DFT results

PET-OMat-S (machine-learned potential) run on Cu2CoSn (Fm-3m) finished: atomic volume = 13.9 Å³/atom
PET-OMAD-S (machine-learned potential) run on SiIn (I-4m2) finished: atomic volume = 20.7 Å³/atom
DFT-LDA run on wurtzite AlSb (P63mc) finished: atomic volume = 28.4 Å³/atom [measured: AlSb (F-43m): volume 28.86 Å³/atom (diffraction)]
PET-OMat-S (machine-learned potential) run on Au6CSi2 (P-62m), at 4 GPa finished: atomic volume = 16.4 Å³/atom
PBE+D3(BJ) run on ordered ZrSe₀.₅Te₁.₅ (P-6m2, No. 187), P3m1 order with 15% unlike pairs finished: atomic volume = 27.9 Å³/atom
DFT-LDA run on hexagonal Na3Bi (P63/mmc) finished: atomic volume = 28.9 Å³/atom
GGA-PBEsol run on Rb₂SeCl₃I₃ (R3m, No. 160) finished: atomic volume = 35.0 Å³/atom
EAM (force field) run on CuZr (Cm, No. 8) (remark: doubtful: it relaxed to a cell whose proportions differ from the given one's by over 8%) finished: atomic volume = 18.2 Å³/atom
PET-OMAD-S (machine-learned potential) run on LaGaSe3 (Imma) finished: atomic volume = 24.8 Å³/atom
rev-vdW-DF2 run on ordered Ga₂Se₀.₅Te₂.₅ (Cm, No. 8) finished: atomic volume = 27.3 Å³/atom
GGA-PBEsol run on Pr2NiTiO6 (Fm-3m) finished: atomic volume = 11.2 Å³/atom
GGA-PBEsol run on V₂O₂Se (I4₁md, No. 109), at 4.5 GPa finished: atomic volume = 12.5 Å³/atom
GGA-PBEsol run on TaVO₅ (I4mm, No. 107), at 4 GPa finished: atomic volume = 16.5 Å³/atom [measured: TaVO5 (Pnma) at ambient pressure: volume 16.19 Å³/atom (diffraction)]
PBE+D3(BJ) run on ordered W₀.₅Mo₀.₅S₂ (R3m, No. 160) finished: atomic volume = 17.3 Å³/atom
GGA-PBE run on YScInN3 (P-3m1), P-3m1 order with 33% unlike pairs finished: atomic volume = 13.1 Å³/atom
GGA-PBEsol run on ordered W₀.₅Mo₀.₅Si₂ (P2, No. 3), +1.5% biaxial strain in the (100) plane finished: atomic volume = 13.6 Å³/atom